First-principles data

Q: What does DFT-r2SCAN give for W4Ru2CoCu [Amm2, no. 38] (+2% uniaxial strain along [001]) (remark: doubtful)?
A: The E(ε) − E(0) is 5.318 meV atom⁻¹.

Q: What does DFT-HSE06 give for PbMgSn3Se2Te3 [Amm2, no. 38] (-0.5% biaxial strain in the (001) plane)?
A: The calculated bandgap is 0.55 eV.

Task: estimate the SCAN result for ZrTe2 [P63mc, no. 186].
Answer: density of electronic states g(E) within roughly 0.2 eV on either side of the Fermi level 0.250 states/eV per atom

Q: What does PET-OMat-S (machine-learned potential) give for Ag7Co3 [C2/m]?
A: The heat of formation is 0.17 eV/atom.

Q: What does DFT-HSE06 give for Ba2SrV2O8 [R-3m]?
A: The conduction-band effective mass is 1.71 m_e.

Q: What does DFT (LDA) give for ZrIrCo4 [F-43m, no. 216]?
A: The volume per atom is 12.1 A^3/atom.

Q: What does MS-PBEl give for Ga2In2B2AsSb5 [Pmm2, no. 25] (at 4.5 GPa) (remark: doubtful: the gap is so narrow that the bands may be crossed or inverted)?
A: The calculated bandgap is 0.03 eV.

Task: estimate the EAM (force field) result for TaNiCu2 [Pmmn, no. 59].
Answer: lowest optical-branch frequency at the BZ center (negative for an imaginary mode) 92.62 cm-1

Q: What does DSH give for ordered Mg0.25Hg0.25Zn0.5S [I-42m, no. 121]?
A: The calculated minimum direct energy gap is 3.102 eV.

Q: What does DFT-HSE06 give for Nb3Ru4In [R-3m, no. 166]?
A: The C33 is 384.8 GPa, the C44 is 50.36 GPa, the νH is 0.370, the longitudinal wave speed cL in a polycrystal is 5.641 km s⁻¹, the transverse sound velocity vt of the polycrystalline aggregate is 2.563 km s⁻¹ and the ΘD (elastic) is 344.2 K.

Task: estimate the DFT-HSE06 result for Pb7STe6 [C2/m, no. 12] (+1% biaxial strain in the (001) plane).
Answer: calculated bandgap 1.06 eV

Q: What does DFT-PBEsol give for MnMo5 [Cmmm, no. 65] (remark: not the ground state)?
A: The longitudinal wave speed cL in a polycrystal is 6.069 km s⁻¹, the transverse sound velocity vt of the polycrystalline aggregate is 3.314 km s⁻¹ and the ΘD (elastic) is 449.8 K.

Q: What does DFT (LDA) give for IrCoNiSi6 [Imm2, no. 44]?
A: The density of electronic states g(E) within roughly 0.2 eV on either side of the Fermi level is 0.277 states/eV per atom.

Task: estimate the DFT (LDA) result for Hf4GaO8 [F-43m].
Answer: density of electronic states g(E) within roughly 0.4 eV on either side of the Fermi level 0.227 states/eV per atom

Q: What does PET-OMat-S+D3(BJ) (machine-learned potential) give for Hf2Pt2GaBi [P-4m2, no. 115]?
A: The lowest optical-branch frequency at the BZ center (negative for an imaginary mode) is 90.85 cm-1.

Q: What does DFT-PBEsol give for Li2MgGe [F-43m, no. 216]?
A: The volume per atom is 16.3 A^3/atom.

Task: estimate the rev-vdW-DF2 result for Cu2Ge3Se5 [R-3m, no. 166].
Answer: density of electronic states g(E) within roughly 0.2 eV on either side of the Fermi level 0.293 states/eV per atom

Q: What does DFT-PBEsol give for VMnCoPd [Pmmm, no. 47] (remark: doubtful)?
A: The ΘD (elastic) is 500.0 K.

Q: What does PET-MAD-S 1.6 (machine-learned potential) give for CaRh3Sn2 [P6/mmm, no. 191]?
A: The arithmetic mean of the Voigt and Reuss shear moduli is 62.96 GPa, the polycrystalline Young's modulus (Hill) is 159.4 GPa, the C11 is 164.3 GPa, the C12 is 51.75 GPa, the C13 is 93.03 GPa and the C33 is 274.9 GPa.

Task: estimate the MACE-MPA-0 (machine-learned potential) result for Gd3SnC [Pm-3m].
Answer: heat of formation -0.64 eV/atom

Task: estimate the DFT-r2SCAN result for SmIr3B [Pm-3m, no. 221].
Answer: density of electronic states g(E) within roughly 0.2 eV on either side of the Fermi level 1.634 states/eV per atom, spin polarisation of the electronic states near the Fermi level 69.60 % and maximum local spin moment 5.040 μB

Task: estimate the GAM result for FeTl5Cd [Ama2, no. 40].
Answer: calculated bandgap 0.00 eV

Task: estimate the MACE-MPA-0 (machine-learned potential) result for ordered Mg0.4Cd0.6S0.6Se0.4 [Imm2, no. 44] (+1% uniaxial strain along [001], other dimensions held).
Answer: E(ε) − E(0) 0.482 meV atom⁻¹ and uniaxial stress (tension positive) 0.580 GPa

Q: What does DFT-r2SCAN give for BaHfP2 [R-3m, no. 166]?
A: The bulk modulus B0 is 77 GPa.

Q: What does rev-vdW-DF2 give for Al6Te2Se3S [P3m1] (+2% biaxial strain in the (0001) plane, other dimensions held)?
A: The conduction-band effective mass is 0.42 m_e.

Task: estimate the DFT-r2SCAN result for YScGe2O7 [C2].
Answer: transverse sound velocity vt of the polycrystalline aggregate 3.223 km s⁻¹ and ΘD (elastic) 456.7 K

Q: What does MN15 give for SrAg2SnS3Se [P2, no. 3]?
A: The median ħω of optical transitions is 7.719 eV.

Task: estimate the DFT (LDA) result for ReF6 [R-3, no. 148] (at 1 GPa).
Answer: total magnetic moment per atom 0.14 μ_B/atom

Task: estimate the rVV10 result for fcc Ar [Fm-3m].
Answer: calculated bandgap 8.32 eV
When Ar (Fm-3m) is measured, the optical gap is 12.06 eV (n=1 exciton in vacuum-ultraviolet absorption).

Task: estimate the PET-OMAD-S (machine-learned potential) result for Cs2H2SSe [P-1, no. 2] (P-1 order with 100% unlike pairs).
Answer: volume per atom 30.8 A^3/atom

Q: What does DFT-PBEsol give for PdNi3 [Imm2, no. 44] (spins alternating (100) planes)?
A: The volume per atom is 11.5 A^3/atom.

Task: estimate the DFT-PBEsol result for Ti3V3MoCo [Fmmm, no. 69].
Answer: density of electronic states g(E) within roughly 0.4 eV on either side of the Fermi level 1.231 states/eV per atom, maximum zone-centre vibrational frequency of the computational cell 339.2 cm-1 and relative energy E_rel (reference: R-3 ordering) 10.77 meV atom⁻¹